Simulation summary

Ag2Cr2SnS6 (C2/m)
functional: r²SCAN
cell volume per atom: 22.4 Å^3/atom

YTiIrO6 (C2/c)
functional: r²SCAN
cell volume per atom: 12.3 Å^3/atom

iridium zinc boride (Ir2Zn2B) (No. 63)
functional: r²SCAN
cell volume per atom: 12.7 Å^3/atom
experimental value: volume = 12.73 Å³/atom (diffraction)

C9H7Cl2NO (No. 2)
functional: r²SCAN+rVV10
cell volume per atom: 10.6 Å^3/atom
experimental value: volume = 11.11 Å³/atom (183 K, diffraction)

K2TiI4Cl2 (No. 12)
functional: r²SCAN+rVV10
cell volume per atom: 34.0 Å^3/atom

La-Y-Cu compound LaYCu4 (No. 71)
functional: r²SCAN
cell volume per atom: 19.4 Å^3/atom

copper nickel vanadium oxide (CuNiV4O12) (No. 5)
functional: r²SCAN+U
cell volume per atom: 13.1 Å^3/atom

terbium cobalt silicide (TbCoSi3) (No. 107)
functional: r²SCAN
cell volume per atom: 15.5 Å^3/atom

C22H36MnN6O12 (No. 2)
functional: r²SCAN+rVV10
cell volume per atom: 8.5 Å^3/atom

lithium platinum arsenide (Li3Pt2As) (No. 141)
functional: r²SCAN
cell volume per atom: 13.5 Å^3/atom

aluminium monotelluride (No. 166)
functional: r²SCAN+rVV10
cell volume per atom: 31.4 Å^3/atom

thallium indium chromium chloride (Tl2In2CrCl6) (No. 12)
functional: r²SCAN+U+rVV10
cell volume per atom: 30.2 Å^3/atom

Ta-Pd compound Ta2Pd (No. 69)
functional: r²SCAN
cell volume per atom: 16.7 Å^3/atom

Ca3ZnN (Pm-3m)
functional: r²SCAN
cell volume per atom: 23.1 Å^3/atom

LaPuH2Cl4 (P-6m2)
functional: r²SCAN+rVV10
cell volume per atom: 21.8 Å^3/atom

scandium titanium tin nitride (ScTiSnN) (No. 164)
functional: r²SCAN
cell volume per atom: 15.7 Å^3/atom